DFT results

Formula; Symmetry; System; Functional; Remark; Result; measured
AuLa4LiO8; Cmmm; +4.5% uniaxial strain along [001]; PBE; -; hole mass (harmonic mean over directions) 3.973 m_e; -
Al3Co4Ti; Im-3m; on the lattice of Co4Al3Fe; PW91; -; net moment 0.00 μB/atom; -
AlGa5N6; P-6m2; -; PET-OMat-S+D3(BJ) (machine-learned potential); without LO-TO splitting; top optical phonon 782 cm-1; -
AlGa2N4Y; P-42m; -; LDA; doubtful: it includes the strain energy of another functional's geometry; energy of formation -1.06 eV/atom; -
As2K2Ni; Cmcm; +2.4% biaxial strain in the (100) plane, other dimensions held; PET-OMat-S+D3(BJ) (machine-learned potential); -; "energy relative to the unstrained cell 6.827 meV/atom; mean in-plane stress, positive in tension 1.206 GPa"; -
CFeSnTi2; P4/mmm; -; MACE-MPA-0 (machine-learned potential); not the ground state; lowest optical phonon at the zone centre (negative if imaginary) -68.03 cm⁻¹; -
SiW; Cmmm; -; LDA; -; theoretical band gap 0.00 eV; -
Hf2O8SiTi; I-4m2; +2.4% uniaxial strain along [110]; AM05; -; theoretical band gap 3.76 eV; -
Pb4SeTe3; R-3m; +1.2% biaxial strain in the (0001) plane; LDA; -; volume 31.6 Å³/atom; -
CLi; Fm-3m; -; PBEsol; doubtful; volume 9.3 Å³/atom; CLi (Immm): volume 11.99 Å³/atom (diffraction)
WC-type NbN; P-6m2; -; PBE; without LO-TO splitting; top optical phonon 521 cm-1; -
AlCNbTi; P-3m1; -1.2% uniaxial strain along [1-100]; LDA; -; "energy relative to the unstrained cell 1.977 meV/atom; uniaxial stress, positive in tension -3.719 GPa"; -